First-principles data

Within DFT-r2SCAN, rock-salt NaF in Fm-3m (at 8 GPa) is found to have a volume per atom of 10.8 Å^3/atom. Measurements on NaF (Fm-3m) at ambient pressure find a volume of 12.44 Å³/atom (303 K, diffraction).
Within DFT-PBE, Pd in Fm-3m, No. 225 is found to have a volume per atom of 15.4 Å^3/atom. Experiment gives Pd (Fm-3m) a volume of 14.71 Å³/atom (diffraction).
L12 Fe3Pt in Pm-3m, No. 221 (+1% [001] uniaxial strain) was studied in DFT-PBE, where its density of electronic states g(E) within roughly 0.2 eV on either side of the Fermi level equals 1.124 states/eV per atom, its spin polarization ratio near the Fermi energy equals -39.78 % and its maximum local spin moment equals 2.609 μ_B. Experimentally, unstrained Fe3Pt (Pm-3m) has an ordered moment of 2.7 μB (for Fe).
Mn2P2S3Se3 in Cm (-1.5% biaxial strain in the (001) plane) was studied in rev-vdW-DF2, where its volume per atom equals 21.1 Å^3/atom.